GW (G₀W₀@r²SCAN) gives InAl7As7P (space group Cm) a calculated bandgap of 1.99 eV.
HSE12s gives Y5HfN6 (space group C2/m) (at 10 GPa) a calculated bandgap of 0.00 eV.
HISS gives orthorhombic Mo2C (+1.5% biaxial strain in the (100) plane) a calculated bandgap of 0.00 eV. Measurements on unstrained Mo2C (alpha-Mo2C, orthorhombic, Pbcn) find a band gap of 0 eV (a metal, no gap).
DFT-HSE06 predicts that In2GeO (space group I-42d) has a calculated bandgap of 0.00 eV.
HISS predicts that SrLaFe2O5 (space group #123) has a calculated bandgap of 0.00 eV.
DFT-HSE06 predicts that CeLuK2F8 (space group P4/mmm) has a calculated bandgap of 3.88 eV.
v2-sregTM gives VPt3Se4Te4 (space group #156) (spins ferromagnetic) a calculated bandgap of 0.00 eV.
GW (G₀W₀@HSE06) gives Au2AlGaSe4 (space group #23) (on the lattice of Au2AlGaS4) a calculated bandgap of 1.07 eV.
SOGGA11 gives Zr3TiC2Sn2 (space group #156) a calculated bandgap of 0.00 eV.
HSE06+D3 gives C6H3I2NSe3 (space group #2) (+3% uniaxial strain along [010], other dimensions held) (remark: doubtful: the step to a band edge, which was taken from another method's bands, may not hold here) a calculated bandgap of 0.97 eV.
PBEsol+DMFT gives Mn2Co3Ga (space group Cmmm) a calculated bandgap of 0.00 eV.
DFT-HSE06 gives PbBiTe3 (space group #11) (on the lattice of GeBiTe3) a calculated bandgap of 0.00 eV.
TM predicts that Mg2Co2Ga (space group #71) (on the lattice of Mg2Pd2Ga) has a calculated bandgap of 0.00 eV.
DFT-HSE06 predicts that LaTaN2O (space group #69) (+1.5% biaxial strain in the (001) plane) has a calculated bandgap of 1.50 eV. Experimentally, unstrained LaTaN2O (phase not stated) has an optical gap of 2.0 eV (powder, diffuse reflectance onset).
WC predicts that LiZrPdIn (space group #215) has a calculated bandgap of 0.00 eV.
evGW0@r²SCAN gives C3HClO3 (space group #14) a calculated bandgap of 8.14 eV.
LDA+SOC gives Zr6GaP2 (space group #189) (+3% biaxial strain in the (0001) plane) a calculated bandgap of 0.00 eV.
PBEsol+SOC predicts that HfO2 (space group #225) (on the lattice of AmO2) has a calculated bandgap of 3.26 eV. In the lab, unstrained HfO2 (phase not stated) shows a band gap of 5.6 eV.
TM predicts that La2PdZnSb2O2 (space group #115) has a calculated bandgap of 0.00 eV.
DFT-r2SCAN gives Sn2Ge5S7 (space group #166) a calculated bandgap of 0.00 eV.
optB86b-vdW gives MnFe4Pt3Ni4 (space group Pmmm) a calculated bandgap of 0.00 eV.
HSE12 gives In2Te3 (space group #36) a calculated bandgap of 1.00 eV. Experiment gives In2Te3 (α, F-43m) a band gap of 1.12 eV (thermal gap, Hall effect).
DFT-PBEsol gives YSO (space group #8) a calculated bandgap of 2.38 eV.
MS2 predicts that CS2 (space group #60) has a calculated bandgap of 3.42 eV.
evGW0@PBEsol predicts that Li8ZrSnO8 (space group #38) has a calculated bandgap of 5.86 eV.
DFT-r2SCAN gives KBi2NbSe6 (space group #12) a calculated bandgap of 0.30 eV.
DFT-HSE06 gives BaSnF6 (space group Fm-3m) (+1.6% biaxial strain in the (111) plane) a calculated bandgap of 8.10 eV.
DFT-r2SCAN predicts that BaAuP (space group #119) has a calculated bandgap of 0.00 eV.
DFT-r2SCAN predicts that Sr (space group #229) (+1.5% biaxial strain in the (111) plane, other dimensions held) has a calculated bandgap of 0.00 eV. In experiments on unstrained Sr (Fm-3m), the band gap is 0 eV (a metal, no gap).
rVV10 gives MoReS4 (space group #59) a calculated bandgap of 0.00 eV.
DFT-HSE06 predicts that NiAs-type BeSe (at 6 GPa) has a calculated bandgap of 1.01 eV. Experimentally, BeSe (F-43m) at ambient pressure has a band gap of 4.2 eV.
DFT-HSE06 predicts that BaSr3Zr4O12 (space group #111) (+0.5% biaxial strain in the (001) plane) has a calculated bandgap of 5.05 eV.